First-principles data

1. K3YLu2Te6 in C2/m: r2SCAN-L mean atomic volume 34.6 Å3/atom
2. 211 MAX phase V2AlC: DFT-PBEsol (remark: without LO-TO splitting) maximum zone-center phonon frequency (no LO-TO splitting) 724 cm-1
3. LiBiSSe in R3m: GW (G0W0 from r2SCAN) calculated minimum direct band gap 1.941 eV
4. V3Cr2W7 intermetallic in Immm, +3.6% (100) biaxial strain, out-of-plane dimension fixed: r2SCAN+SOC density of states within about 0.4 eV of the Fermi energy 0.549 states/eV per atom
5. nickel molybdenum phosphide NiMoP2 in P6_3/mmc: DFT-r2SCAN basal-plane ρe-ph at 300 K 22.07 micro-ohm cm, 300 K lattice-scattering resistivity along c 21.30 micro-ohm cm, electron-phonon interaction constant lambda 0.253, electronic mean free path at T = 300 K 11.41 nm
6. TiTaWPt intermetallic in P4mm: AM05 mean atomic volume 15.8 Å3/atom
7. TiZrS3Se in Cm: optPBE-vdW (remark: doubtful: the gap is so narrow that the bands may be inverted) electron effective mass m* 0.67 m_0
8. lanthanum ruthenium silicide LaRuSi3 in I4mm: PET-MAD-S 1.6 (machine-learned potential) (remark: without LO-TO splitting) maximum zone-center phonon frequency (no LO-TO splitting) 354 cm-1
9. lutetium aluminum gallium nitride Lu2AlGaN4 in C2/m, at the lattice parameters of Sc2AlGaN4: SCAN calculated minimum direct band gap 1.818 eV
10. Ba3CaSe4 in P4/mmm: DFT-r2SCAN (remark: without LO-TO splitting) maximum zone-center phonon frequency (no LO-TO splitting) 191 cm-1
11. ordered PdIn0.5Al0.5 in Fm-3m: DFT-PBEsol bulk elastic modulus 154 GPa
12. CuC2N2O2 in P-1: r2SCAN+D3(BJ) (remark: not the ground state) mean atomic volume 12.4 Å3/atom
13. ordered ZnS0.5Se0.5 in I-42d: N12 mean atomic volume 20.8 Å3/atom
14. GaBAsSb in I2_12_12_1: MS-PBEl mean atomic volume 20.5 Å3/atom
15. BaCO3 in C2/m: DFT-r2SCAN mean atomic volume 15.7 Å3/atom; vs lab value: BaCO3 (Pnma): volume = 15.23 Å³/atom (diffraction)
16. In5N4P in R3m, at 20 GPa: DFT-HSE06 mean atomic volume 15.2 Å3/atom
17. HfSeHI in Cm: SevenNet-l3i5+D3(BJ) (machine-learned potential) highest zone-center phonon frequency of the computed cell 1757 cm-1
18. molybdenum tin carbide Mo2SnC in P-6m2: mBEEF calculated band gap 0.00 eV
19. CrB in Cmcm: DFT-r2SCAN (remark: without LO-TO splitting) maximum zone-center phonon frequency (no LO-TO splitting) 843 cm-1
20. Sr2OTe in P4/nmm: DFT-HSE06 calculated band gap 2.84 eV
21. SrPbBr4 in P2/m: r2SCAN+rVV10 lattice parameter a 6.193 Å, lattice parameter b 4.473 Å, c 7.765 Å, crystal density 4.743 g/cm3, mean nearest-neighbour distance 3.042 Å, mean Pb–neighbor distance (6 nearest neighbors) 3.043 Å
22. 3R-NbS2: DFT (LDA) density of states within about 0.4 eV of the Fermi energy 0.728 states/eV per atom
23. Sc2MoAl3 in R-3m: DFT-r2SCAN formation enthalpy -0.47 eV/atom
24. LiVCoAl intermetallic in F-43m, (001) biaxial strain, ε = -1.2%: DFT-HSE06 calculated minimum direct band gap 1.275 eV, energy relative to the unstrained structure 3.239 meV atom⁻¹, mean in-plane stress (negative in compression) -3.797 GPa
25. La2Ag2SiAl in P3m1: DFT-HSE06 density of states within about 0.2 eV of the Fermi energy 0.444 states/eV per atom
26. BaSrAg2Te2F2 in P4mm: DFT-PBEsol lowest q = 0 optical phonon frequency ν_opt (minus sign if imaginary) 44.81 cm-1, mean high-frequency relative permittivity 6.598, orientationally averaged refractive index in the long-wavelength limit 2.569
27. CuCNTe in P6_3mc: DFT-PBEsol Debye temperature from elastic wave velocities 224.0 K
28. Ta4SiCN2 in Pmm2: DFT-PBEsol bulk elastic modulus 272 GPa
29. Al6AsP3Sb2 in P1: DFT-r2SCAN harmonic mean of the directional hole effective masses 0.400 m_0
30. InBi in P63mc: DFT-HSE06 calculated band gap 0.00 eV
31. D022 VNi3, uniaxial strain ε = -0.8% along [001]: DFT-r2SCAN lattice parameter a 3.500 Å, c 7.073 Å, crystal density 8.703 g/cm3, mean nearest-neighbour distance 2.475 Å, shortest Ni–neighbor distance in the first coordination shell 2.475 Å, maximum first-shell bond length around nickel 2.488 Å; vs lab value: unstrained VNi3 (TiAl3 type (DO22), I4/mmm): a = 3.55 Å
32. Li4RaSb2 in R-3m, +0.5% biaxial strain in the (0001) plane: HSEsol mean atomic volume 25.1 Å3/atom